r2SCAN+U+rVV10 gives Cs₂KVBr₆ [Fm-3m] a net magnetization of 0.20 μB/atom. DFT (r2SCAN) gives PuPd₅ [Cmmm] a net magnetization of 0.71 μB/atom. r2SCAN+U+rVV10 predicts that KCu2MnCl6 [C2/c] has a net magnetization of 0.40 μB/atom. DFT (r2SCAN) predicts that SrTcF₆ [R-3m] has a net magnetization of 0.38 μB/atom. DFT (r2SCAN) predicts that VRh₂Zn [Fm-3m] has a net magnetization of 0.23 μB/atom. r2SCAN+rVV10 predicts that Tl2MgNpSe4 [P2/m] has a net magnetization of 0.00 μB/atom. r2SCAN+U gives Ra3NpO6 [C2/m] a net magnetization of 0.00 μB/atom. DFT (r2SCAN) predicts that YSc2Hf [C2/m] has a net magnetization of 0.00 μB/atom. r2SCAN+rVV10 predicts that TlCuPdCl₆ [C2] has a net magnetization of 0.00 μB/atom. DFT (r2SCAN) predicts that Fe2MnAl [P4/mmm] has a net magnetization of 0.95 μB/atom. In the lab, Fe2MnAl (Fm-3m) shows a saturation moment per atom of 0.3425 μB (2 K, spontaneous magnetization). DFT (r2SCAN) gives Rb₃NaPb₂F₉ [P-3m1] a net magnetization of 0.00 μB/atom. DFT (r2SCAN) gives Rb4LiCd3F12 [Im-3m] a net magnetization of 0.05 μB/atom.